Formula  Symmetry  System  Theory  Remark  Result  observed
Ti$_{3}$S$_{2}$Se$_{4}$  -  nanosheet  PBEsol  -  work function 5.4 eV  -
rocksalt aluminum nitride  -  -1.6% biaxial strain parallel to (111)  PBE+D2  -  lowest optical phonon at the zone centre (negative if imaginary) 495.1 cm⁻¹  -
ZrSSe  -  sheet  HSE06  doubtful  ionization energy 6.2 eV  -
In$_{4}$S$_{5}$Se  C2  under an applied pressure of 1 GPa  PBE  -  volume 23 Å³/atom  -
PdFe$_{2}$  P$\bar{3}$m1  -  LDA (VWN)  -  net moment 1.9 μB/atom  -
Cd$_{4}$S$_{3}$Te  P3m1  -2.4% biaxial strain parallel to (0001)  PET-MAD-S 1.6 (machine-learned potential)  -  lowest optical phonon at the zone centre (negative if imaginary) 26.04 cm⁻¹  -
SbB$_{2}$N$_{3}$  P6$_{3}$/mmc  -  LDA  doubtful: it includes the strain energy of another functional's geometry  energy of formation 0.4 eV/atom  -
MnFeNi6  P4/mmm  +3.6% uniaxial strain along [001]  PBE  -  density of states within about 0.2 eV of the Fermi level 0.743 states/eV per atom; spin polarisation near the Fermi level -43.76 %; largest spin moment on one atom 3.355 μB; energy relative to the unstrained cell 7.382 meV/atom; uniaxial stress, positive in tension 5.974 GPa  -
Re (rhenium)  P6$_{3}$/mmc  uniaxial strain ε = +2% along [0001]  EAM (force field)  -  lowest optical phonon at the zone centre (negative if imaginary) 85.55 cm⁻¹  -
TiHfBa$_{2}$O$_{6}$  Fm$\bar{3}$m  -  PBEsol  without LO-TO splitting  top optical phonon 779 cm-1  -
Mo$_{2}$NbCN$_{2}$  P$\bar{6}$m2  +1% biaxial strain parallel to (11$\bar{2}$0)  PBEsol  -  strain normal to the (11-20) plane -0.534 %  -
Zn$_{2}$MgO$_{3}$  I$\bar{4}$m2  +1.2% biaxial strain parallel to (001)  PBEsol  -  strain normal to the (001) plane -1.927 %  -
alpha-bismuth  -  -  PBE  doubtful  density of states within about 0.2 eV of the Fermi level 0.078 states/eV per atom  -
W$_{2}$GeSiO$_{8}$  Pmmm  -  r2SCAN+rVV10  doubtful: it includes the strain energy of another functional's geometry  energy of formation -2.1 eV/atom  -
V$_{3}$HfN$_{4}$  Cmmm  with the lattice vectors of HfTi$_{3}$N$_{4}$  LDA  -  calculated band gap 0.0 eV  -
GaTlSeTe  C2  -  PBE  -  lattice constant a 10.72 Å; lattice constant b 8.435 Å; lattice constant c 6.953 Å; density 6.384 g/cm³; mean distance to the nearest neighbour 2.737 Å; β of the conventional cell 127.3 °  -
VCrAs₂Cl₂  P6̄m2, hexagonal  under uniaxial strain of +1% in the [112̄0] direction  LDA  doubtful  density of states within about 0.4 eV of the Fermi level 0.593 states/eV per atom; largest spin moment on one atom 0.748 μB  -
h-magnesium oxide  -  uniaxial strain ε = +2.25% along [0001]  PBE  -  static permittivity 9  unstrained MgO (phase not stated): static permittivity = 9.65 (298 K, at 100 Hz)
MnV$_{3}$O$_{4}$F$_{4}$  Ama2  -  PBE+U  -  largest spin moment on one atom 4.130 μB  -
KO$_{4}$Cl  F$\bar{4}$3m  under an applied pressure of 3 GPa  PBE+D3  -  volume 16 Å³/atom  KO4Cl (F-43m) at ambient pressure: volume = 17.37 Å³/atom (diffraction)
Fe$_{2}$Mn$_{2}$EuGe$_{2}$  Pmn2$_{1}$  -  PBE+U  -  lattice constant a 3.978 Å; lattice constant b 7.033 Å; lattice constant c 7.908 Å  -
CuNi$_{2}$Co  C2/m  +2% biaxial strain parallel to (001), zero out-of-plane strain  LDA  -  density of states within about 0.2 eV of the Fermi level 1.153 states/eV per atom; mean Fermi velocity 2.460 10⁵ m/s; spin polarisation near the Fermi level -68.65 %; largest spin moment on one atom 1.600 μB  -
WRuN  P4/nmm  -2.4% uniaxial strain along [100]  PET-OMat-S (machine-learned potential)  -  volume 12 Å³/atom  -
ZnCdC2O6  R-3  -  LDA  -  calculated smallest direct gap 4.111 eV  -
NbNO  I41md  at 16 GPa  PBE0@PBE  -  calculated band gap 2.9 eV  NbNO (P21/c): optical gap = 2.1 eV (at an unstated temperature, on a film)
VS2  P-3m1  on the lattice of SnS2  PBE+D3(BJ)  -  lowest optical phonon at the zone centre (negative if imaginary) -199.3 cm⁻¹  -
CuAlTe2  P3m1  -  LDA  doubtful  elastic constant C11 60.97 GPa; elastic constant C12 75.83 GPa; elastic constant C13 33.09 GPa; elastic constant C33 117.6 GPa; elastic constant C44 16.42 GPa  -
SnSiO$_{4}$  P$\bar{3}$m1  -  PET-OMAD-S (machine-learned potential)  -  volume 22 Å³/atom  -
AlPbLiP$_{2}$  Pmmm  -  PBEsol  -  lowest optical phonon at the zone centre (negative if imaginary) -25.43 cm⁻¹  -
Sn$_{2}$SSe  Pmn2$_{1}$  under an applied pressure of 2 GPa  GW (G₀W₀@PBE)  -  calculated band gap 0.8 eV  -
AlGa$_{2}$As$_{3}$  Imm2  -1.5% biaxial strain parallel to (001)  PBE  -  volume 23 Å³/atom  -
GeSi3O8  Cmmm  -2.25% uniaxial strain along [010]  rigid-ion Morse (force field)  -  volume 9 Å³/atom  -